Calculations on AlHg2LiSe4 (#121) with HSE06 hybrid DFT yield a computed direct band gap of 1.615 eV.
Calculations on Cr2O3 (#71) (magnetic moments in a 120° spiral) with PBEsol+U yield a maximum local spin moment of 2.445 μB and an E − E(FM start) of -12.36 meV per Cr atom. Measurements on Cr2O3 (corundum, R-3c) find an ordered moment of 2.8 μB (for Cr, neutron diffraction).
Calculations on AuCl3 (#14) (at 2 gigapascals) with HSE06+D3 yield a V/N of 24.5 A^3/atom. When AuCl3 (P21/c) at ambient pressure is measured, the volume is 26.81 Å³/atom (diffraction).
Calculations on Hf4AuC2As (P-6m2) with optB86b-vdW yield a computed electronic band gap of 0.00 eV.
With r2SCAN meta-GGA, we obtain for BaKBiTe3 (P21/m) a computed direct band gap of 1.641 eV.
With HSE06 hybrid DFT, we obtain for GeLi2PbS3Se (#35) (ordered Cm structure with 44% unlike-atom pairs) a V/N of 22.0 A^3/atom.
Calculations on Nb2Ru5Ta2 (#71) with r2SCAN meta-GGA yield a bulk modulus K of 254 GPa.
With PBEsol+SOC, we obtain for UCo4Al (F-43m) a DOS within ~0.2 eV of E_F of 1.400 states/eV per atom.
With r2SCAN meta-GGA, we obtain for Nb5V2 (#139) (ε_biax = -3.6% in the (001) plane) (remark: doubtful: the average over energy may be far from the value at the Fermi level itself, and can even change the other way) a DOS within ~0.2 eV of E_F of 1.418 states/eV per atom.
With SOGGA, we obtain for Cr2Ge2Sc (#139) (ε_biax = -1.5% in the (001) plane, all other strains zero) a DOS within ~0.2 eV of E_F of 0.535 states/eV per atom, a maximum local spin moment of 1.773 μB, a strain energy of 6.084 meV atom⁻¹ and an average in-plane stress (σ_xx + σ_yy)/2 (tensile > 0) of -3.891 GPa.
With AM05, we obtain for C2Mo2N3Ti3 (#160) (at 4 gigapascals) a DOS within ~0.2 eV of E_F of 0.435 states/eV per atom.
Calculations on Fe5Ni6Pd (#71) with SevenNet-l3i5 (machine-learned potential) (remark: without LO-TO splitting) yield a highest optical phonon frequency at Γ of 271 cm^-1.